scandium(III) telluride (Fddd, orthorhombic); DFT (r2SCAN); volume per atom: 30.4 Å^3/atom [experimental value: volume = 29.41 Å³/atom (298 K, diffraction)]
scrutinyite (lead(IV) oxide); r2SCAN+rVV10; volume per atom: 13.5 Å^3/atom [experimental value: volume = 13.49 Å³/atom (diffraction)]
Zr2Ti3MoCu2 (P4mm); r2SCAN+rVV10; volume per atom: 16.8 Å^3/atom
SiH3F3·H2O (P21); r2SCAN+D3; volume per atom: 11.4 Å^3/atom